Calculated properties

Calculations on S substituting for As (next to 2 Cu and 2 Ge) in CuGe2As3 [Cm] (1 in 15) with r²SCAN yield an electronic density of states near the Fermi level (within about 0.4 eV) of 0.171 states/eV per atom.
With HISS, we obtain for the point defect Ag_{Fe} in K₂FeGeTe₄ [I4̄2m] (substitution level 1/4) a total magnetization of the cell of 13 μB and a highest spin magnetic moment among all atomic sites of 3.913 μB.
With r²SCAN, we obtain for the (100) surface of Mg7In2Ga2 [C2/m] (3.4 Å film) (remark: doubtful: it includes the strain energy of another functional's geometry) a specific surface energy of 0.83 J/m^2.
With AM05, we obtain for the point defect Cr_{Mn} in MnCo₃Se₄ [P4̄3m] (substitution level 1/4) an electronic density of states near the Fermi level (within about 0.4 eV) of 0.912 states/eV per atom, a spin polarisation of the electronic states near the Fermi level of -2.84 %, a total magnetization of the cell of 6.045 μB and a highest spin magnetic moment among all atomic sites of 1.279 μB.
With GGA-PBEsol, we obtain for Sc₄GeTe₄ [C2/m] an atomic volume of 25.5 A^3/atom.
With HSE, we obtain for the (010) surface of Ge₃Te₄ [C2/m] (9.9 Å thick layer) (remark: doubtful: the cells may differ in a second way, such as a distortion that only some of them made, so their differences needn't come from the stated change) an electron work function of 4.87 eV.
With r²SCAN, we obtain for the point defect Bᵢ⁰ in ZrMn₂B₂ [I4/mmm] (supercell size: 25 atoms) a maximum host-atom displacement of 0.144 Å.
With HSE, we obtain for the (100) surface of Li₂RaGeSe₄ [I4̄2m] (3.5 Å thick layer) a specific surface energy of 0.36 J/m^2.
With PBEsol+SOC, we obtain for a slab model of the (001) surface of Fe₄Co₃ (around 10 Å thick, {100} surface in the parent cubic setting) a net magnetic moment μ of 2.38 μB/atom.
With optB86b-vdW, we obtain for the point defect V_{Nb}⁰ in TaNbAs₂ [Imm2] (-2.4% biaxial strain in the (001) plane ({001} in the parent tetragonal cell), 36-atom supercell, referenced to the pure elements) (remark: doubtful: it includes the strain energy of another functional's geometry) a formation enthalpy of 3.16 eV.
Calculations on the (100) surface of IrBiS [Pca2₁] (12.3 Å thick layer) with r²SCAN yield an E_vac − E_CBM of 4.49 eV.
Calculations on SnGe₂SeTe₂ [Cm] with PET-OMat-S (machine-learned potential) yield a formation energy per atom of -0.21 eV/atom.
Calculations on V₅Cr [Cmmm] with DFT-LDA yield an electronic density of states near the Fermi level (within about 0.2 eV) of 1.422 states/eV per atom.
With DFT-LDA, we obtain for the point defect V_{Al}⁰ in Cs₂NaAlF₆ [Fm3̄m] (supercell size: 40 atoms) a total magnetization of the cell of 3 μB and a highest spin magnetic moment among all atomic sites of 0.367 μB.
With PET-OMat-S (machine-learned potential), we obtain for Sr₄AlIn₃ [Pm] an atomic volume of 36.5 A^3/atom.
Calculations on the (100) surface of In₃PAs₂ [Imm2] (6.4 Å thick layer) with HSE yield a calculated E_gap of 1.12 eV. In experiments on bulk In3PAs2 (alloy, F-43m), the band gap is 0.7 eV (0 K, transmission edge and photoluminescence).